Simulation summary

Compound, Space group, System, Functional, Calculated bandgap energy [eV], experiment
CsCN (cesium cyanide), Pmmn, -, r²SCAN, 5.4, -
VNi, P4/nmm, -, LDA, 0.0, -
WTiTa, Imma, in the unit cell of ZrTiW, SCAN, 0.0, -
Cs2LiInCl6, P-3m1, -0.75% uniaxial strain along [1-100], LDA, 3.4, -
Sc2BiS4, C2/m, -, HSE, 0.0, -
TaF4 (tantalum tetrafluoride), I4/mmm, biaxially strained by -3% in the (001) plane, r²SCAN+D3(BJ), 0.0, -
AlBN2, Pm, +2% axial strain along [100] at fixed cross-section, HSE, 2.8, -
GaAgSSe, I2_12_12_1, in the unit cell of AgInSSe, GW (G0W0 from r²SCAN), 1.5, "GaAgSSe (alloy, I-42d): band gap 2.33 eV (nanostructure, UV-vis absorption edge extrapolation)"
Cd2Cu2MgSr, P-3m1, -, r²SCAN+SOC, 0.0, -
rocksalt calcium oxide, -, +5.4% [110]/[001] shear strain, B3LYP, 5.5, "unstrained CaO (Fm-3m): band gap 6.9 eV (direct, from optical data)"
Sr2TaNbF14, Pm, +1.5% biaxial strain in the (001) plane, LDA, 4.8, -
YVO4 (yttrium orthovanadate), P2/c, -, HSE12s, 4.1, "YVO4 (I41/amd): optical gap 3.78 eV (at an unstated temperature, by optical absorption, on a single crystal)"
RbBrF2, P6_3/mmc, -, HSE, 4.6, -
Zn3MgSe4, P-4m2, in the unit cell of MgZn3S4, r²SCAN, 2.8, -
Sn8AuCuNi2, I4/mmm, -, HSE, 0.0, -
GeSi2, P3m1, +2.4% axial strain along [0001] at fixed cross-section, GLLB-SC, 0.9, -
GaAuTe2, P3m1, -, HSE, 0.0, -
ZrO2, P42/nmc, -, AK13, 4.5, band gap 5.8 eV (tetragonal)
BiRhSe, P2_13, in the unit cell of RhSbSe, evGW@r²SCAN, 1.0, -
InY3N, Pm-3m, biaxially strained by +1.5% in the (001) plane, HSE, 0.0, -
NaTaO2, P63/mmc, -, HISS, 2.8, -
SnCdF6, Fm-3m, at p = 16 GPa, r²SCAN, 4.8, -
YCsSSe, R3m, -, HSE, 2.9, -
HfTa2Ge2Si4, C222, -, r²SCAN, 0.0, -
In4BiN3, P-43m, -, HSE, 0.0, -
CdMgSSe, Pmm2, at p = 1.5 GPa, WC, 1.6, -
BaPdGa3, I4mm, -, HSE, 0.0, -
zincblende indium phosphide, F-43m, -, HISS, 1.7, band gap 1.35 eV (cubic (-43m))
GaIn3Se2S2, R3m, uniaxial strain ∥ [11-20]: +1.5%, HSE06+D3(BJ), 1.4, -
Cu2PtNiSr4P4, Imm2, biaxially strained by +2% in the (001) plane, HSE, 0.0, -
KTaO3, Pm-3m, -, HSEsol, 3.4, "band gap 3.5 eV (perovskite, approximate)"
CdAuCs2I, P4/nmm, -, HSEsol+SOC, 0.0, -